In3BN2P2 [P3m1] (-2.4% biaxial strain in the (0001) plane) was studied in MS1, where its density of states within about 0.2 eV of the Fermi energy equals 0.112 states/eV per atom, its strain energy equals 12.82 meV atom⁻¹ and its direction-averaged in-plane stress σ$_{ip}$ (positive for tension) equals -4.683 GPa.
Within PBEsol, alpha-cristobalite germanium(IV) oxide [P4$_1$2$_1$2] (remark: doubtful: two programs disagree under PBEsol) is found to have a cell volume per atom of 14.9 Å³ per atom. As measured, GeO2 (P42/mnm) has a volume of 9.23 Å³/atom (diffraction).